Calculated properties

CsTa3O12Se2 (space group P-3m1, #164) | B3LYP | unit-cell edge length a 5.584 Å | length of lattice vector c 11.050 Å [measured: a = 5.515, c = 10.571 Å (293 K, diffraction)]
orthorhombic CaBr2 | HSE06+D3 | atomic volume 31 A^3/atom [measured: volume = 32.74 Å³/atom (diffraction)]
alpha-Co (space group P6_3/mmc, #194) | revPBE | μ_spin(Co) 1.73 μ_B [measured: ordered moment = 1.71 μB (powder, for Co)]
CsSbSe2 (space group P2_1/c, #14), structure from r2SCAN with the rVV10 vdW correction | B3LYP | computed direct band gap 2.57 eV
rock-salt CrN (space group Fm-3m, #225) | rev-vdW-DF2 | formation energy from the elements -0.6 eV atom⁻¹ [measured: formation enthalpy = -117.2 kJ/mol (298 K)]
rock-salt EuS | HSE06 | net spin moment 3.5 Bohr magnetons per atom [measured: saturation moment per atom = 3.48 μB (NaCl type)]
B2 GaRu | r2SCAN+D4 | net spin moment 0.0 Bohr magnetons per atom
rutile-type FeF2 | vdW-DF-cx | elastic stiffness constant C33 168 GPa | elastic stiffness constant C44 33.4 GPa | elastic stiffness constant C66 74.8 GPa [measured: C33 = 173.2 GPa (298 K)]
pyrite-type MnTe2 (space group Pa-3, #205) | rVV10 | computed band gap 0.0 eV
tolbachite (CuCl2) | vdW-DF2 | computed band gap 0.6 eV
rock-salt SmTe, 4f states included as valence states | r2SCANh | atomic volume 36 A^3/atom
CaI2 (space group P-3m1, #164), structure from r2SCAN with the rVV10 vdW correction | RPA | cohesive energy per atom 3.17 eV atom⁻¹ [measured: cohesive energy = 221.3 kcal/mol]